| formula | symmetry | case | theory | result | observed |
|---|---|---|---|---|---|
| chalcopyrite ZnGeAs2 | - | temperature: 300 | DFT (r2SCAN) | c-axis lattice thermal conductivity at 300 K from the Boltzmann transport equation with r2SCAN 20.08 W/mK | thermal conductivity 11 W/(m K) (300 K) |
| Ca2ScNbO6 | P2_1/c | temperature: 300 | Boltzmann equation in r2SCAN | Tr(κ_L)/3 (r2SCAN, T = 300 K) 4.87 W/mK; minimum over directions of the lattice thermal conductivity κ_l at 300 K from r2SCAN Boltzmann transport 4.64 W/mK; ratio of κ_L in the most conductive direction to that in the least conductive at 300 K (Boltzmann transport, r²SCAN) 1.12; mean phonon Γ/ω at 300 K (r2SCAN BTE) 2.50 %; relative coherence contribution to the lattice thermal conductivity at 300 K (BTE, r2SCAN) 15.00 % | - |